Calculated properties

At the DFT-LDA level, InB7N8 (Cmm2) (8 GPa) shows a computed minimum direct band gap of 2.459 eV.
At the DFT (PBEsol) level, ordered ZnSe0.25Te0.75 (Pm) shows a heat of formation of -0.45 eV/atom.
According to PET-OMat-S (machine-learned potential), B2 MgAu (Pm-3m) (-1.5% biaxial strain in the (111) plane) (remark: without LO-TO splitting) has a highest optical phonon frequency at Γ of 206 cm^-1.
At the MACE-MPA-0 (machine-learned potential) level, RuSi (Fm-3m) shows a volume per atom of 14.6 Å³/atom.
At the MS2 level, B2 RuAl (Pm-3m) shows a density of states N(E) averaged over approximately E_F ± 0.2 eV of 0.783 states/eV per atom, an average Fermi velocity of 5.569 10⁵ m/s and an energy relative to the P213 phase of -195.9 meV per atom.
According to DFT (PBE), CaV2As2 (P-3m1) (+1.5% isotropic strain within the (0001) plane) has a computed energy band gap of 0.00 eV.
At the r2SCAN meta-GGA level, cubic SrSnO3 (Pm-3m) shows a heat of formation of -2.48 eV/atom.
According to HSE06 hybrid DFT, an ultrathin sheet of SnHfS2Se2 (remark: doubtful) has an electron affinity (EA) of 6.09 eV.
At the DFT (PBE) level, rutile GeO2 (P42/mnm) (15 GPa) shows a low-frequency dielectric constant of 12.9. When GeO2 (P42/mnm) at ambient pressure is measured, the static permittivity is 14.5 (single crystal, in the basal plane, infrared reflectance).
According to r2SCAN meta-GGA, PbHgSSe (P4/mmm) has a heat of formation of -0.37 eV/atom.
According to DFT (PBEsol), CoCuGe2 (Pmn21) ((100) biaxial strain, ε_∥ = +1%, ε_⊥ = 0) has a density of states N(E) averaged over approximately E_F ± 0.2 eV of 0.411 states/eV per atom, an E_strain of 2.479 meV per atom and a direction-averaged in-plane stress σ_ip (positive for tension) of 2.853 GPa.
At the r2SCAN meta-GGA level, Ni3WO6 (R3) shows a maximum local spin moment of 1.660 μB.
At the r2SCAN meta-GGA level, Sr2HfRuO6 (P4/mbm) shows a density of states N(E) averaged over approximately E_F ± 0.4 eV of 0.372 states/eV per atom.
At the PET-MAD-S 1.6 (machine-learned potential) level, Pb2Hf2P3Cl3 (P-6m2) shows a heat of formation of -0.75 eV/atom.
At the DFT (PBEsol) level, NaSnS2 (P4/mmm) shows a density of states N(E) averaged over approximately E_F ± 0.4 eV of 0.258 states/eV per atom and a relative energy vs. R-3m ordering of 48.26 meV per atom.
According to PBE+D3, SnSi7C8 (P3m1) (-1% uniaxial strain along [0001]) has an E_strain of 1.754 meV per atom and a stress along the uniaxial loading direction (positive for tension) of -5.106 GPa.
According to SevenNet-l3i5 (machine-learned potential), CoNi2TiAl4 (Pmmm) has an isotropic shear modulus μ (Hill approximation) of 46.48 GPa and a Young's modulus (Voigt–Reuss–Hill average) of 126.5 GPa.
According to SevenNet-0 (machine-learned potential), ScTaNb2Mn2 (Imm2) (-2% isotropic strain within the (001) plane) has an E_strain of 5.234 meV per atom and a direction-averaged in-plane stress σ_ip (positive for tension) of -2.456 GPa.
According to DFT (PBEsol), Fe2CoPt (Pmmm) (fixed Fe2CoNi cell) has a density of states N(E) averaged over approximately E_F ± 0.2 eV of 1.462 states/eV per atom, an average Fermi velocity of 2.385 10⁵ m/s, an electron spin polarization in an energy window around E_F of 41.10 % and a maximum local spin moment of 1.978 μB.
At the GFN1-xTB (tight binding) level, ordered Ge0.375Si0.625 (Amm2) (+2% isotropic strain within the (100) plane) shows a softest optical mode frequency at q = 0 (negative if unstable) of 69.83 cm^-1.
According to rigid-ion Morse (force field), cubic BaSnO3 (starting from the R3m structure) has an energy relative to the Pm-3m phase of 0.00 meV per atom.
According to DFT (PBE), Cu2O (Pn-3m) has a Poisson's ratio (Hill) of 0.475. In the lab, it shows a Poisson's ratio of 0.455 (Cu2O type, Hill average from single-crystal elastic constants, ultrasonic pulse).
At the PET-OMat-S (machine-learned potential) level, Pt3CuAl4 (R3) (remark: without LO-TO splitting) shows a highest optical phonon frequency at Γ of 341 cm^-1.
At the PET-OMat-S+D3(BJ) (machine-learned potential) level, Rb2SnO2 (P212121) (-1.5% isotropic strain within the (001) plane) (remark: without LO-TO splitting) shows a highest optical phonon frequency at Γ of 578 cm^-1.
According to r²SCAN+rVV10, B2NP (P-6m2) has a volume per atom of 12.4 Å³/atom.
At the PBE+D3(BJ) level, SnZnO2 (P4mm) shows a heat of formation of -1.15 eV/atom.
According to PW91, TaB2 (P63/mmc) (remark: doubtful: it includes the strain energy of another functional's geometry) has a heat of formation of -0.65 eV/atom. Measurements on TaB2 (hexagonal, P6/mmm) find a formation enthalpy of -209.2 kJ/mol (298 K).
According to DFT (PBE), ordered Ge1.5Si1.5N4 (Pm) (+1% [100] uniaxial strain) has a volume per atom of 11.7 Å³/atom.
At the DFT (PBEsol) level, RbAgCl2 (P4/mmm) (remark: without LO-TO splitting) shows a highest optical phonon frequency at Γ of 233 cm^-1.
According to DFT (PBEsol), Co2Pd2Mn (R3m) (+2.4% biaxial strain in the (0001) plane, other dimensions held) has a nearest-neighbor distance averaged over all atoms of 2.527 angstrom, a distance from cobalt to the closest atom in its first coordination shell of 2.420 angstrom and a longest Co bond length in the first coordination shell of 2.732 angstrom.
According to DFT (PBEsol), Li6Cl5I (Cmmm) has an electron effective mass of 0.43 m_0.
At the DFT (PBE) level, MnPdGa (P-62m) shows a volume per atom of 15.2 Å³/atom.